Computed values

trigonal HfFr2Cl6 in P-31m, trigonal / HSEsol / volume 38 Å³/atom
orthorhombic MnCs2F5 in Cmc2_1, orthorhombic / r2SCAN+U+rVV10 / volume 21 Å³/atom
LiScSe2 in P42/mmc / r2SCAN+D4 / volume 20 Å³/atom
hexagonal NiLuP in P-6m2, hexagonal / r2SCAN meta-GGA / volume 16 Å³/atom
NpMn2Ge2 in I4/mmm / r2SCAN meta-GGA / volume 18 Å³/atom
cubic RuMgYH6 in F-43m, cubic / r2SCAN meta-GGA / volume 9 Å³/atom
tetragonal Be2Os2U in I4/mmm, tetragonal / r2SCAN meta-GGA / volume 15 Å³/atom
Si2H6Te in P-1 / r2SCAN+rVV10 / volume 15 Å³/atom
tetragonal SnLa2Te3 in P-4m2, tetragonal / HSEsol / volume 31 Å³/atom
orthorhombic CdBrF in Imma, orthorhombic / r2SCAN meta-GGA / volume 23 Å³/atom
trigonal AlKSiO4 in P31c, trigonal / r2SCAN meta-GGA / volume 14 Å³/atom; vs lab value: volume 14.32 Å³/atom (diffraction)
orthorhombic Mn3K2S4 in Ibam, orthorhombic / r2SCAN meta-GGA / volume 25 Å³/atom